Comparing methods with experiment: formation energy

RbCdBr3 (Pnma)
- calculated, HSEsol: -1.388 eV/atom
- calculated, PBE: -1.253 eV/atom
- calculated, r2SCAN: -1.467 eV/atom
- calculated, r2SCAN+rVV10: -1.463 eV/atom
- measured: -727 kJ/mol, or -1.507 eV per atom (formation enthalpy, by solution calorimetry)

cotunnite-type PbBr2 (Pnma)
- calculated, r2SCAN: -1.063 eV/atom
- calculated, HSE06+D3: -0.99 eV/atom
- calculated, PBE0: -1.004 eV/atom
- calculated, LDA: -0.876 eV/atom
- calculated, PBE: -0.938 eV/atom
- measured: -277.4 kJ/mol, or -0.9584 eV/atom (formation enthalpy, 298 K)
- measured: -66.24 kcal/mol, or -0.9575 eV/atom (formation enthalpy, 298 K)

PaBr4 (I41/amd)
- calculated, r2SCAN+rVV10: -1.684 eV/atom
- calculated, r2SCAN: -1.715 eV/atom
- measured: -824 kJ/mol, or -1.708 eV/atom (formation enthalpy, 298 K)
- measured: -197 kcal/mol, or -1.709 eV/atom (formation enthalpy, single crystal, 298 K)
- measured: -826 kJ/mol, or -1.71 eV/atom (formation enthalpy, 298 K)
- measured: -826.9 kJ/mol, or -1.714 eV/atom (formation enthalpy, 298 K, solution calorimetry)

Ni3Si (Pm-3m)
- calculated, PBE: -0.457 eV/atom
- calculated, PBE0: -0.4 eV/atom
- calculated, PBEsol: -0.529 eV/atom
- calculated, HSE06: -0.403 eV/atom
- calculated, LAK: -0.318 eV/atom
- measured: -149 kJ/mol, or -0.386 eV/atom (formation enthalpy, 298 K)
- measured: -35.5 kcal/mol, or -0.385 eV/atom (formation enthalpy, β', cubic)
- measured: -149.1 kJ/mol, or -0.3863 eV/atom (formation enthalpy, 298 K)
- measured: -148.5 kJ/mol, or -0.3848 eV/atom (formation enthalpy, L12)

Th2Zn17-type Gd2Fe17
- calculated, PBE: -0.001 eV/atom
- calculated, r2SCAN: 0.002 eV/atom
- measured: -43.7 kJ/mol, or -0.02384 eV/atom (formation enthalpy, 298 K, solution calorimetry in molten Al)

monoclinic Ga2S3 (Cc)
- calculated, LDA: -0.755 eV/atom
- calculated, PBE0: -0.8 eV/atom
- calculated, HSE06: -0.788 eV/atom
- calculated, PBEsol: -0.689 eV/atom
- calculated, r2SCAN: -0.813 eV/atom
- measured: -516 kJ/mol, or -1.07 eV/atom (formation enthalpy, 298 K, thermochemical tables)
- measured: -122.8 kcal/mol, or -1.065 eV/atom (formation enthalpy, 298 K)

Fe2SiO4 (Pnma)
- calculated, PBEsol: -1.664 eV/atom
- calculated, LDA: -1.818 eV/atom
- calculated, r2SCAN: -2.009 eV/atom
- calculated, PBE: -1.642 eV/atom
- calculated, HSE06: -2.173 eV/atom
- measured: -1438 kJ/mol, or -2.129 eV/atom (formation enthalpy, fayalite, 298.15 K)
- measured: -1479.3 kJ/mol, or -2.1903 eV/atom (formation enthalpy, fayalite, 298 K)
- measured: -1479.4 kJ/mol, or -2.1904 eV/atom (formation enthalpy, fayalite, 298 K, assessed for consistency with phase equilibria)

layered perovskite Ca3Ti2O7
- calculated, r2SCAN+rVV10: -3.463 eV/atom
- calculated, PBE0: -3.248 eV/atom
- calculated, PBEsol: -3.209 eV/atom
- calculated, HSE06: -3.225 eV/atom
- calculated, r2SCAN: -3.401 eV/atom
- measured: -4004 kJ/mol, or -3.4582 eV/atom (formation enthalpy, 298 K)
- measured: -3950.5 kJ/mol, or -3.412 eV/atom (formation enthalpy, 298 K)

brucite (Mg(OH)2)
- calculated, HSE06: -1.796 eV/atom
- calculated, revPBE: -1.602 eV/atom
- calculated, r2SCAN+D3: -1.904 eV/atom
- calculated, LDA: -2.107 eV/atom
- calculated, vdW-DF-cx: -1.781 eV/atom
- measured: -924.66 kJ/mol, or -1.9167 eV/atom (formation enthalpy, brucite, 298.15 K)
- measured: -924.54 kJ/mol, or -1.9164 eV/atom (formation enthalpy, 298.15 K)
- measured: -924.2 kJ/mol, or -1.916 eV/atom (formation enthalpy, 298 K, crystalline)
- measured: -924.8 kJ/mol, or -1.917 eV/atom (formation enthalpy, 298.15 K, assessed experimental reference value)

ThB6 (Pm-3m)
- calculated, PBE: -0.486 eV/atom
- calculated, r2SCAN: -0.528 eV/atom
- measured: -66 kcal/mol, or -0.409 eV/atom (formation enthalpy, cubic, D2_1 type, 298 K)

Zr2Co (I4/mcm)
- calculated, PBE: -0.269 eV/atom
- calculated, LDA: -0.327 eV/atom
- calculated, PBEsol: -0.285 eV/atom
- calculated, PBE0: -0.138 eV/atom
- calculated, r2SCAN: -0.166 eV/atom
- measured: -79.19 kJ/mol, or -0.2736 eV/atom (formation enthalpy, 298 K, direct synthesis calorimetry)
- measured: -79.3 kJ/mol, or -0.274 eV per atom (formation enthalpy, by direct synthesis calorimetry)

TeCl4 (C2/c)
- calculated, HSEsol: -0.648 eV/atom
- calculated, PBEsol: -0.677 eV/atom
- calculated, LDA: -0.796 eV/atom
- calculated, r2SCAN: -0.737 eV/atom
- calculated, PET-OMATPES (a learned potential that was trained on r2SCAN), at its own relaxed structure and not DFT's: -0.736 eV/atom
- measured: -323.8 kJ/mol, or -0.6712 eV/atom (formation enthalpy, 298.15 K)
- measured: -324 kJ/mol, or -0.672 eV/atom (formation enthalpy, monoclinic)
- measured: -77.2 kcal/mol, or -0.67 eV/atom (formation enthalpy, 298 K)